Task: estimate the revPBE result for AsCoO₂Sr (P4/mmm, No. 123) (remark: doubtful: it includes the strain energy of another functional's geometry).
Answer: formation energy from the elements -0.54 eV/atom

Q: What does PBE+D3(BJ) give for MoWSSe3 (P3m1)?
A: The crystallographic density Dx is 7.952 g/cc, the mean NN distance is 2.488 Å, the lattice parameter a is 3.243 Å, the c lattice constant is 12.58 Å and the mean Mo-site bond distance (CN = 6) is 2.519 Å.

Q: What does HSE06@PBE give for Mo4S3Se4Te (Pm)?
A: The calculated band-gap energy is 1.00 eV.

Task: estimate the PBEsol result for O₆PbSrZr₂ (Fm3̄m, No. 225).
Answer: lowest optical-branch frequency at the BZ center (negative for an imaginary mode) -176.4 cm-1

Q: What does LDA give for a 2D slab of CdO (biaxial in-plane strain ε = -1.2%)?
A: The highest phonon frequency at q = 0 for the cell used in the calculation is 525.5 cm-1.

Q: What does PBE give for GaNbO₄ (Cmmm, No. 65) (biaxial ε∥ = +1.5%, (001) plane)?
A: The lattice parameter a is 6.645 Å, the cell parameter along the b axis is 6.902 Å, the c lattice constant is 3.017 Å, the crystallographic density Dx is 5.439 g/cc, the mean NN distance is 1.996 Å and the minimum first-shell coordination distance d_min of O is 1.996 Å.

Q: What does PBEsol give for TiW (Cmmm, No. 65) (biaxial ε∥ = +2%, (001) plane)?
A: The longest Ti–neighbour distance in the first coordination sphere is 2.807 Å and the strain perpendicular to the (001) plane is -2.298 %.

Task: estimate the PBEsol+D3(BJ) result for CdHgSe₂ (P3m1, No. 156) (at 1 GPa) (remark: without LO-TO splitting).
Answer: highest-frequency Γ mode without LO–TO splitting 197 cm-1

Q: What does PET-OMat-S (machine-learned potential) give for Al₂PdSi₂ (P3̄m1, No. 164) (remark: without LO-TO splitting)?
A: The highest-frequency Γ mode without LO–TO splitting is 424 cm-1.

Task: estimate the PBEsol result for Mn3Co2NiPb6 (Cmmm).
Answer: crystallographic density Dx 11.69 g/cc, mean NN distance 2.677 Å, lattice parameter a 5.443 Å, cell parameter along the b axis 9.286 Å, c lattice constant 8.904 Å and mean Pb-site bond distance (CN = 6) 2.713 Å

Task: estimate the PBE result for a 2D slab of Se₂Sn (biaxial in-plane strain ε = +1.2%).
Answer: calculated band-gap energy 0.83 eV

Q: What does MS2 give for AlGa₂O₆Sc (R3, No. 146) (biaxial ε∥ = -0.75%, (0001) plane)?
A: The CBM effective mass is 0.37 m_0.

Q: What does PBE give for V8CP (P4/mmm) (at 6 GPa)?
A: The lattice parameter a is 4.125 Å, the c lattice constant is 8.020 Å, the crystallographic density Dx is 5.481 g/cc, the mean NN distance is 2.159 Å and the mean P-site bond distance (CN = 6) is 2.095 Å.

Q: What does PBE give for AlBNP (P3m1, No. 156)?
A: The Hill-averaged shear modulus GH is 115.2 GPa, the E_VRH is 280.1 GPa, the C11 is 359.8 GPa, the C12 is 77.97 GPa and the C13 is 55.08 GPa.

Task: estimate the r2SCAN result for TiO2 (P6222).
Answer: volume per atom 19.8 Å^3/atom
In the lab, TiO2 (P42/mnm) shows a volume of 10.41 Å³/atom (diffraction).

Q: What does PET-OMat-S (machine-learned potential) give for Bi₂Pd₂SrZr (R3m, No. 160)?
A: The lowest optical-branch frequency at the BZ center (negative for an imaginary mode) is 49.91 cm-1.

Task: estimate the PBEsol result for NbSnC2 (P-4m2).
Answer: lowest optical-branch frequency at the BZ center (negative for an imaginary mode) 118.2 cm-1

Task: estimate the PET-OMat-S+D3(BJ) (machine-learned potential) result for Al₂AsSb (P3m1, No. 156) (lattice fixed to that of Ga₂AsSb).
Answer: C44 28.47 GPa, Poisson's ratio (Voigt–Reuss–Hill average) 0.280, polycrystalline longitudinal sound velocity 5.074 km s⁻¹, S-wave velocity of the polycrystalline material 2.806 km s⁻¹ and θD from elastic constants 314.7 K

Task: estimate the optB88-vdW result for GePd₂Pt₂Si₃ (Pm, No. 6) (at 10 GPa).
Answer: density of states N(E) averaged over approximately EF ± 0.2 eV 0.241 states/eV per atom

Q: What does PBEsol give for a 2D slab of S₂Ta?
A: The work function is 5.12 eV.

Task: estimate the r²SCAN+rVV10 result for Pb₄SSe₃ (Pmm2, No. 25).
Answer: formation energy from the elements -0.70 eV/atom

Q: What does Tersoff (force field) give for SC16 GaAs (Pa-3) (at 1 GPa)?
A: The lowest optical-branch frequency at the BZ center (negative for an imaginary mode) is 46.97 cm-1.

Q: What does LDA give for Sn3S4Se2 (P-3m1) (P-3m1 order with 33% unlike pairs) (remark: doubtful: it includes the strain energy of another functional's geometry)?
A: The energy per atom referenced to the P3̄m1-ordered phase with 17% unlike pairs is 2.122 meV per atom.

Q: What does PBE give for As₂Ga₅P₂Sb (I4̄m2, No. 119)?
A: The hole effective mass (harmonic mean over directions) is 0.110 m_0.

Q: What does PBE+D3 give for BiLuO₃ (P3m1, No. 156)?
A: The CBM effective mass is 0.34 m_0.

Q: What does WC give for simple cubic Sn (at 0.5 GPa) (remark: doubtful)?
A: The mean Fermi speed is 13.45 10⁵ m/s.

Task: estimate the PET-OMat-S (machine-learned potential) result for Al₃AsP₂ (P3m1, No. 156) (+3.38% shear, axes [112̄0] and [11̄00]).
Answer: E_strain 3.819 meV per atom and shearing stress 1.633 GPa

Task: estimate the MACE-MPA-0 (machine-learned potential) result for Ga2Al2As3Sb (Pm).
Answer: formation energy from the elements -0.35 eV/atom

Q: What does PBE give for Co₂RhRu (Cm, No. 8) (biaxial ε∥ = -2%, (010) plane)?
A: The total magnetic moment per atom is 0.72 Bohr magnetons per atom.

Q: What does PBEsol give for Ge₂Nb (I4/mmm, No. 139) (lattice fixed to that of NbSi₂)?
A: The density of states N(E) averaged over approximately EF ± 0.2 eV is 0.286 states/eV per atom and the mean Fermi speed is 7.196 10⁵ m/s.

Task: estimate the r2SCAN result for GeNiPt₃Si₃ (Pm, No. 6).
Answer: calculated band-gap energy 0.00 eV

Q: What does PBEsol give for AlCu₂GaO₄ (Imm2, No. 44) (under biaxial strain of +1% in the (001) plane, other dimensions fixed)?
A: The E_strain is 2.900 meV per atom and the mean biaxial stress (tension positive) is 4.761 GPa.